* CaP6 [#221]: DFT-PBEsol computed band gap Eg 0.00 eV
* K2TaSbO6 [#123]: HSE06@PBE computed band gap Eg 1.87 eV
* SSeI4 [Cmmm], at 1 GPa: rev-vdW-DF2 volume 36.3 Å³ per atom
* TiSnSe4 [Imma]: DFT-PBEsol D(E) averaged from about 0.4 eV below to about 0.4 eV above EF 0.393 states/eV per atom
* ScCu3Al2O6 [#12]: HSE03 computed band gap Eg 3.36 eV
* Ba2TiSnO6 [#225]: DFT-PBE volume 13.9 Å³ per atom
* WRuP2 [Pmn21], +3% shear strain between [100] and [001]: DFT-PBEsol nearest-neighbor distance averaged over all atoms 2.431 Å, minimum first-shell coordination distance d_min of W 2.439 Å, longest W bond length in the first coordination shell 2.483 Å
* ordered Sn0.5Si0.5O2 [#31], +1% equibiaxial strain in (001), other strain components zero: PBE+D3 hole conductivity effective mass (directional harmonic mean) 1.695 m0
* Mn3CoSi4 [#146]: vdW-DF-cx D(E) averaged from about 0.2 eV below to about 0.2 eV above EF 0.732 states/eV per atom, electron spin polarization in an energy window around EF -9.02 %, max. atomic spin moment ms 0.488 μ_B
* ferruccite (sodium tetrafluoroborate), +2% equibiaxial strain in (001): DFT-PBE (remark: without LO-TO splitting) highest-frequency Γ mode without LO–TO splitting 1046 cm-1
* Ca3GeAs [#221]: DFT-PBEsol D(E) averaged from about 0.2 eV below to about 0.2 eV above EF 0.924 states/eV per atom
* Mo3ReS8 [#187]: PBEsol+D3(BJ)-ATM volume 16.3 Å³ per atom
* As3SbSe3Te3 [#6]: DFT (LDA) volume 25.4 Å³ per atom
* hcp iridium [#194], under 15 GPa: WC (remark: doubtful) Fermi-surface average of vF 5.576 10⁵ m/s
* Tl2Te5 [I4/m]: DFT (LDA) softest optical mode frequency at q = 0 (negative if unstable) 20.23 cm-1
* orthorhombic zinc germanium nitride [#33]: DFT (LDA) computed band gap Eg 1.94 eV; vs lab value: band gap 3.2 eV (powder, diffuse reflectance at room temperature)
* Y2Sc4InN7 [#160]: DFT-PBEsol (remark: doubtful: it includes the strain energy of another functional's geometry) formation enthalpy -1.89 eV per atom
* PbGe2C3 [#156]: WC hole conductivity effective mass (directional harmonic mean) 0.244 m0
* ordered Ge1.5Si1.5N4 [#174], +2.4% equibiaxial strain in (11-20), other strain components zero: PET-OMat-S (machine-learned potential) energy relative to the unstrained structure 19.19 meV atom⁻¹, average in-plane stress (σxx + σyy)/2 (tensile > 0) 10.47 GPa
* PtGeAs [#216]: DFT-PBE softest optical mode frequency at q = 0 (negative if unstable) 151.5 cm-1
* BaCuMnF7 [C2/c]: PBE+U max. atomic spin moment ms 3.830 μ_B
* Ru4GeSi3 [R3], -1.5% biaxial strain in the (0001) plane: PW91 computed min. direct gap 0.239 eV
* InB2N3 [#42]: MACE-MPA-0 (machine-learned potential) (remark: doubtful: it includes the strain energy of another functional's geometry) formation enthalpy -0.41 eV per atom
* SnSSe, 2D form: DFT-PBEsol (remark: doubtful) ionization potential (IP) 6.00 eV
* NaAg3Cr2O6 [Pc]: DFT-r2SCAN max. atomic spin moment ms 2.680 μ_B
* Ti3N2O3 [#36]: MACE-MPA-0 (machine-learned potential) formation enthalpy -2.41 eV per atom
* ordered Sn0.5Ge0.5 [#194]: DFT-PBEsol formation enthalpy 0.14 eV per atom
* Y3ScIn4Ga4N12 [#156]: PET-MAD-S 1.6 (machine-learned potential) (remark: without LO-TO splitting) highest-frequency Γ mode without LO–TO splitting 632 cm-1
* lead selenide (PbSe), 2D form, keeping the SnSe lattice: HSE03 computed band gap Eg 1.37 eV
* anatase titanium dioxide [#141], under 2 GPa: DFT-PBEsol softest optical mode frequency at q = 0 (negative if unstable) 145.6 cm-1, relative permittivity εr (electronic contribution, averaged over directions) 6.710, n_avg (long-wavelength limit, mean over directions) 2.590, extraordinary minus ordinary refractive index -0.119; vs lab value: TiO2 (anatase, I41/amd) at ambient pressure: electronic permittivity 6.25 (at 600 nm), refractive index 2.554 (at 589 nm), size of the birefringence 0.073 (at 589 nm)
* Nb3W4Mo [#35], +1% equibiaxial strain in (001): DFT-PBE volume 16.9 Å³ per atom
* PbSnI6 [#146]: PET-OMat-S+D3(BJ) (machine-learned potential) K0 12 GPa